PBE+D3(BJ) gives VAsCl (Amm2, no. 38) (under biaxial strain of -4.5% in the (100) plane) an atomic volume of 16 Å^3/atom.
DFT-PBE gives Co2Ni2Cu4Al7 (P3m1, no. 156) (under biaxial strain of -3.6% in the (0001) plane) (remark: doubtful) a strain energy Es of 34.17 meV atom⁻¹.
DFT-PBE gives In2AlN3 (Cmc21, no. 36) (P = 20 GPa) a distance from indium to the furthest atom in its first coordination sphere of 2.128 Å and a relative volume change of -10.40 %.
DFT-r2SCAN predicts that Fe4SiO8 (P-1, no. 2) has a magnetization M of 0.0 Bohr magnetons per atom.
DFT-PBE gives W2As3 (C2/m, no. 12) (-0.8% axial strain in the [100] direction) an atomic volume of 18 Å^3/atom.
rVV10 gives h-boron nitride (P63/mmc, no. 194) (under uniaxial strain of +1.5% in the [1-100] direction, other dimensions fixed) an electron effective mass of 0.55 mₑ.
PBE0@PBE predicts that wurtzite indium(III) phosphide has a calculated band gap of 2.3 eV. Experiment gives InP (P63mc) a band gap of 1.42 eV (nanostructure, 300 K, photoluminescence).
PBE+D3(BJ) gives ordered Ga0.5Al1.5O3 (R-3, no. 148) ((0001) biaxial strain, ε∥ = +2%, ε⊥ = 0) a calculated band gap of 4.0 eV. As measured, Ga0.5Al1.5O3 (alloy, R-3c) has a band gap of 7.88 eV (film, XPS energy-loss onset).
DFT-PBE gives a sheet of WMoTe4 (+1.6% biaxial strain in its plane) an IP of 4.9 eV.
MACE-MPA-0+D3(BJ) (machine-learned potential) gives Ba2CaTi3O9 (Amm2, no. 38) (under biaxial strain of -0.75% in the (001) plane) a strain energy Es of 1.557 meV atom⁻¹ and an average in-plane normal stress (+ tensile, − compressive) of -2.690 GPa.
DFT-PBE predicts that CsRbZrI6 (F-43m, no. 216) has a Voigt-Reuss-Hill Poisson ratio ν_VRH of 0.289, a vL (polycrystal) of 1.808 km s⁻¹, a vt (polycrystal) of 0.984 km s⁻¹ and a Debye temperature from elastic constants of 90.11 K.
DFT-PBEsol predicts that CsCl-type LaIn (Pm-3m, no. 221) has an atomic volume of 30 Å^3/atom.
PBE0@PBE gives SnCdO2 (Cm) a calculated minimum direct band gap of 2.754 eV.
PBE0 predicts that zinc-blende Si0.5Sn0.5 (-1% axial strain in the [111] direction) has a calculated minimum direct band gap of 1.887 eV.
BLYP gives CaMn2Sb2 (P-3m1, no. 164) (under biaxial strain of -1.6% in the (0001) plane) a magnetization M of 0.0 Bohr magnetons per atom.
RPBE predicts that hcp indium metal (P63/mmc, no. 194) has a density of states within about 0.2 eV of the Fermi energy of 0.497 states/eV per atom and a mean Fermi velocity ⟨vF⟩ of 12.04 10⁵ m/s.
DFT-PBE predicts that a 2D sheet of diarsenic trisulfide (As2S3) has an IP of 5.8 eV.
SevenNet-l3i5 (machine-learned potential) gives Ni2OSe (R-3m, no. 166) (remark: without LO-TO splitting) a highest phonon wavenumber at q = 0 (without LO–TO splitting) of 331 cm-1.
DFT-PBEsol predicts that MnCoB2 (Pmn21, no. 31) (-1% axial strain in the [100] direction) has a lattice parameter along the a axis of 2.980 Å, a b of 5.245 Å, a unit-cell parameter c of 3.982 Å, a D_calc of 7.230 g/cm^3, a ⟨dNN⟩ of 1.953 Å and a shortest Co nearest-neighbour distance of 2.076 Å.
DFT-PBE gives CuTlO2 (R-3m, no. 166) (keeping the NaTlO2 lattice) (remark: doubtful) a density of states within about 0.2 eV of the Fermi energy of 0.527 states/eV per atom.
revTPSS predicts that Pb2SnTiO6 (P4/mmm, no. 123) has a harmonic mean of the directional hole effective masses of 0.453 mₑ.
DFT-r2SCAN gives Ba3Co2Ge4O14 (C2, no. 5) a largest on-site spin moment of 2.970 Bohr magnetons.
DFT-PBE gives Sr2HfSnO6 (I4/m, no. 87) a calculated band gap of 4.3 eV.
PBE+D3(BJ) gives GeSSe (P-3m1, no. 164) a density of states within about 0.2 eV of the Fermi energy of 0.203 states/eV per atom, a Voigt–Reuss–Hill shear modulus of 20.55 GPa, a modulus of elasticity (Hill average) of 52.46 GPa, an elastic tensor component C11 of 122.3 GPa, an elastic tensor component C12 of 49.38 GPa and an elastic tensor component C13 of 15.19 GPa.